Calculations on NiSnSb (Pmn2_1) with PBEsol yield a softest optical mode frequency at q = 0 (negative if unstable) of 80.46 cm⁻¹.
With r2SCAN, we obtain for BaNiZnBr6 (P312) (remark: doubtful) a CBM effective mass of 3.75 m₀.
With BEEF-vdW, we obtain for Ba2AgCu (R3m) a theoretical VBM–CBM gap of 0.00 eV.
With PBE0-1/3, we obtain for Sn3Si2Ge (Imm2) a V/N of 27.1 Å³ per atom.
With optB88-vdW, we obtain for CdZrF6 (Fm-3m) a theoretical VBM–CBM gap of 5.97 eV.
With PET-MAD-S 1.6 (machine-learned potential), we obtain for Sr3AsBr3 (Pm-3m) a polycrystalline longitudinal sound velocity of 3.831 km s⁻¹, a polycrystalline transverse sound velocity of 2.265 km s⁻¹ and a Debye temperature from elastic constants of 228.5 K.
Calculations on SnSi3O8 (P2/m) with PET-OMAD-S (machine-learned potential) (remark: without LO-TO splitting) yield a maximum zone-center phonon frequency (no LO-TO splitting) of 919 cm⁻¹.
Calculations on Sr2InRh3O8 (R3m) with PBEsol yield a V/N of 14.0 Å³ per atom.
Calculations on Cs2Se (Fm-3m) with WC yield an E_form of -1.31 eV per atom.
With PBEsol, we obtain for CaF2 (Pnnm) a V/N of 15.7 Å³ per atom. Experimentally, CaF2 (Fm-3m) has a volume of 13.59 Å³/atom (298 K, diffraction).
Calculations on LuAuSi (P6_3mc) with PBEsol yield a density of electronic states g(E) within roughly 0.2 eV on either side of the Fermi level of 0.242 states/eV per atom, a Hill shear modulus of 59.43 GPa, an E_VRH of 152.7 GPa, an elastic tensor component C11 of 216.3 GPa, an elastic tensor component C12 of 109.0 GPa and an elastic tensor component C13 of 78.19 GPa.
Calculations on Mo2CGe (R3m) with SevenNet-0 (machine-learned potential) yield a bulk modulus B of 182 GPa.